First-principles data

* ordered Hg₀.₅Mg₀.₅Se₀.₅Te₀.₅ in R3m, #160, under +4.5% shear between [112̄0] and [0001]: DFT (LDA) calculated Eg^dir 0.308 eV
* InHF₂ in P4/mmm, #123, +3% biaxial strain parallel to (001): DFT-PBE a-axis lattice constant 4.382 Å, unit-cell parameter c 3.688 Å, density ρ 3.607 g/cm3, average distance from each atom to its closest neighbor 2.018 Å, minimum distance from F to its nearest neighbors 2.191 Å, longest F bond length in the first coordination shell 2.191 Å
* Sn₃N₄ (tin nitride) in I4̄3d, #220: DFT-PBEsol (remark: without LO-TO splitting) highest phonon wavenumber at q = 0 (without LO–TO splitting) 665 cm⁻¹
* ZnO (zinc oxide), ε_[112̄0] = +0.75%, uniaxial: LDA (VWN) calculated bandgap energy 0.74 eV [measured: unstrained ZnO (P63mc): band gap = 3.37 eV (300 K)]
* NaNbSe₂ in P6₃/mmc, #194: vdW-DF-cx atomic volume 20.5 Å³/atom [measured: volume = 20.10 Å³/atom (diffraction)]
* NaFeF₃ (sodium iron trifluoride) in Cmcm, #63: PET-OMat-S (machine-learned potential) atomic volume 12.4 Å³/atom [measured: volume = 11.95 Å³/atom (300 K, diffraction)]
* PbGe in P63mc: DFT-PBE electronic density of states near the Fermi level (within about 0.2 eV) 0.121 states/eV per atom
* Pb₂ZnI₆ in P3m1, #156: PBE+D3(BJ) atomic volume 37.6 Å³/atom
* ordered Ta₀.₂₅Nb₀.₇₅N in R3̄m, #166: r2SCAN+SOC electronic density of states near the Fermi level (within about 0.2 eV) 0.437 states/eV per atom
* chalcopyrite zinc silicon arsenide in I4̄2d, #122: DFT-PBEsol a-axis lattice constant 5.594 Å, unit-cell parameter c 10.93 Å, density ρ 4.725 g/cm3, average distance from each atom to its closest neighbor 2.387 Å, minimum distance from Zn to its nearest neighbors 2.438 Å, longest Zn bond length in the first coordination shell 2.438 Å [measured: a = 5.61, c = 10.88 Å, density = 4.7 g/cm³ (chalcopyrite)]
* ordered MoSe₁.₅Te₀.₅ in Pmm2, #25: PBE+D3(BJ) a-axis lattice constant 3.333 Å, unit-cell parameter b 13.05 Å, unit-cell parameter c 5.763 Å, density ρ 7.374 g/cm3, average distance from each atom to its closest neighbor 2.559 Å, minimum distance from Se to its nearest neighbors 2.522 Å
* NbWTe₄ in P6̄m2, #187: r2SCAN+rVV10 (remark: doubtful: it includes the strain energy of another functional's geometry) E_f -0.27 eV per atom
* PtGeSb₂Te₅ in P3m1, #156, +1.5% biaxial strain parallel to (0001): DFT (LDA) electronic density of states near the Fermi level (within about 0.2 eV) 0.731 states/eV per atom
* KCrP₂O₇ in C2, #5, cell parameters taken from KCrAs₂O₇: DFT-PBE magnetic moment 0.27 μB/atom
* β-cristobalite silica in I4̄2d, #122: PBE+D4 calculated bandgap energy 6.00 eV [measured: SiO2 (quartz, P3121): band gap = 9.0 eV (approximate)]
* Ti₄Nb₂C₃N₃ in Pm, #6, (001) in-plane biaxial strain of +1.6%, no out-of-plane cell relaxation: SevenNet-l3i5 (machine-learned potential) energy difference ΔE with respect to the unstrained lattice 9.698 meV atom⁻¹, direction-averaged in-plane stress σip (positive for tension) 8.973 GPa
* YIn4N5 in I4/mmm: DFT-PBEsol atomic volume 13.0 Å³/atom
* LiGaSSe, nanosheet, cell parameters taken from InGaSSe: DFT-HSE06 (remark: doubtful) CBM depth below vacuum 5.39 eV
* ordered Ge₀.₆₂₅Si₀.₃₇₅ in P3m1, #156, at 2 gigapascals: PET-MAD-S 1.6 (machine-learned potential) (remark: without LO-TO splitting) highest phonon wavenumber at q = 0 (without LO–TO splitting) 489 cm⁻¹
* CuPt-ordered InP₀.₅As₀.₅ in R3m, #160, ε_[0001] = +0.5%, uniaxial: DFT-r2SCAN softest optical mode frequency at q = 0 (negative if unstable) 49.77 cm⁻¹
* wurtzite Si₀.₅Ge₀.₅ in P6₃mc, #186: PET-MAD-S 1.6 (machine-learned potential) G_Hill 49.00 GPa, Hill-averaged Young's modulus 122.1 GPa, total energy with respect to the R3 structure -199.5 meV atom⁻¹, Poisson's ratio (Hill) 0.246, empirically predicted hardness HV 7.400 GPa, aggregate compressional wave velocity VP 6.104 km/s
* AgInTe₂ (silver indium telluride) in P4̄m2, #115, under +3.6% shear between [001] and [110]: DFT-PBEsol calculated bandgap energy 0.00 eV [measured: unstrained AgInTe2 (chalcopyrite, I-42d): band gap = 0.95 eV]
* NbV₃O₈ in Cmmm, #65: DFT-PBEsol (remark: doubtful: it includes the strain energy of another functional's geometry) E_f -2.59 eV per atom
* MgNb₃ in Pm3̄m, #221: DFT-PBEsol atomic volume 17.8 Å³/atom
* LiCdC12 in P6/mmm: DFT-r2SCAN (remark: doubtful: it relaxed to a cell whose proportions differ from the given one's by over 8%; without LO-TO splitting) highest phonon wavenumber at q = 0 (without LO–TO splitting) 1414 cm⁻¹
* ordered Hf₀.₁₂₅Zr₀.₈₇₅N in C2/m, #12: MACE-MPA-0 (machine-learned potential) (remark: without LO-TO splitting) highest phonon wavenumber at q = 0 (without LO–TO splitting) 486 cm⁻¹
* YSn₃ in Fm3̄m, #225, at 2 gigapascals: DFT-PBEsol electronic density of states near the Fermi level (within about 0.2 eV) 0.702 states/eV per atom
* TiMo₂CrB₄ in Amm2, #38: DFT-PBEsol electronic density of states near the Fermi level (within about 0.2 eV) 0.569 states/eV per atom, maximum atom-resolved spin moment 0.001 Bohr magnetons, spin polarization near the Fermi level 8.50 %
* W₂MoO₉ in P3̄m1, #164: SevenNet-l3i5 (machine-learned potential) C44 191.2 GPa, Poisson's ratio (Hill) 0.277, aggregate compressional wave velocity VP 7.855 km/s, polycrystalline shear wave velocity 4.362 km/s, Debye temperature from elastic constants 595.0 K
* CdZn₂Te₃ in P6₃mc, #186: DFT-PBEsol E_f -0.37 eV per atom
* Ti₃P₂Te₃ in P6̄2m, #189, cell parameters taken from Ti₃P₂Se₃: DFT-r2SCAN electronic density of states near the Fermi level (within about 0.2 eV) 0.491 states/eV per atom
* Li₂AlPTe in P4/mmm, #123, cell parameters taken from Li₂GaPTe: DFT-PBEsol (remark: without LO-TO splitting) highest phonon wavenumber at q = 0 (without LO–TO splitting) 419 cm⁻¹